Calculated properties

VCoPd (I4mm), no spin; r2SCAN meta-GGA; formation energy: -0.04 eV per atom
Ga3Se4 (P-1); r²SCAN+rVV10; net magnetic moment: 0.00 μB per atom
Ba2AsI (R-3m); AFQMC on cohesion (with the RPA's size correction); cohesive energy by AFQMC: 3.75 eV per atom; share of the cohesive energy that comes from correlation: 34 %
GaTlSe2 (Cc); r²SCAN+rVV10; volume: 27.7 Å³ per atom [experiment: volume 27.91 Å³/atom (diffraction)]